formula  space group  case  observed  theory  theoretical band gap [eV]
BeLi$_{2}$Br$_{4}$  I-42m  -  -  HSE06  6.32
hexagonal Be$_{3}$N$_{2}$  -  +2.4% biaxial strain in the (0001) plane, other dimensions held  Be3N2 (Ia-3): band gap = 3.8 eV (film, ellipsometry)  r2SCAN  4.06
SrPbHf$_{2}$O$_{6}$  Imm2  -  -  HSE06  4.62
Mg$_{2}$HfO$_{4}$  Pbam  -  -  BLYP  4.31
TaCoSn  F-43m  on the lattice of VCoSn  -  PBEsol+DMFT  0.96
RuPdNi$_{2}$  P4/mmm  -  -  HSE06  0.00
MgHfN$_{2}$  I4$_{1}$/amd  -  -  TASK  1.73
4H-SnS$_{2}$  -  -3.6% uniaxial strain along [11-20]  unstrained SnS2 (4-layer polytype, P63mc): band gap = 2.22 eV (optical absorption)  LDA  0.89
Sc$_{5}$Co$_{4}$Ni  P4/mmm  -  -  HISS  0.00
MgPtPdSi  Pmmm  -  -  HSE12s+SOC  0.00
IrRhAgGa  F-43m  -  -  optB86b-vdW  0.00
K$_{4}$SiGeP$_{4}$  I222  +1% uniaxial strain along [001]  -  HSE06  1.86